GGA-PBEsol gives Hf3Zn2In (P4/mmm) (+1% uniaxial strain along [001]) a calculated band gap of 0.0 eV.
HSE06 predicts that Sn4SSeTe2 (R-3m) has a calculated band gap of 0.0 eV.
HSE06 gives Ru2CuPtO8 (Immm) a calculated band gap of 0.0 eV.
GAM gives Mg3NBi (Pm-3m) (at 20 GPa) (remark: doubtful: the gap is so narrow that the bands may be crossed or inverted) a calculated band gap of 0.1 eV.
TPSS predicts that K2PbF6 (P-3m1) has a calculated band gap of 4.1 eV.
HISS gives Pb2CaBiBr2Cl (P4/mmm) a calculated band gap of 0.0 eV.
r²SCAN0 gives Cd2Sn3O8 (C2/m) a calculated band gap of 4.2 eV.
HSE06 gives ZnSiO3 (Pm-3m) a calculated band gap of 1.5 eV.
HSE06 predicts that Ag2CO3 (P21/m) (at 2.5 GPa) has a calculated band gap of 2.0 eV. When Ag2CO3 (monoclinic, P21/m) at ambient pressure is measured, the band gap is 2.36 eV (powder, UV-vis diffuse reflectance).
HSE06 predicts that InGa2Zn (R-3m) has a calculated band gap of 0.0 eV.
GW (G0W0 from r²SCAN) gives Cs2KRbAu2P2 (Pm) a calculated band gap of 1.7 eV.
HSE06 predicts that CdCN2 (I-42d) ((100) biaxial strain, ε∥ = +1.5%, ε⊥ = 0) has a calculated band gap of 3.7 eV.
AM05 gives V4NiGa (Cmmm) a calculated band gap of 0.0 eV.
DSH+SOC predicts that CsAgI2 (P4/nmm) (in the CsAgBr2 lattice) has a calculated band gap of 3.1 eV.
evGW0@r²SCAN predicts that Cd2Si2P3As (C2) has a calculated band gap of 1.9 eV.
M06-HF gives Zr2N2O (I4/mmm) a calculated band gap of 8.2 eV.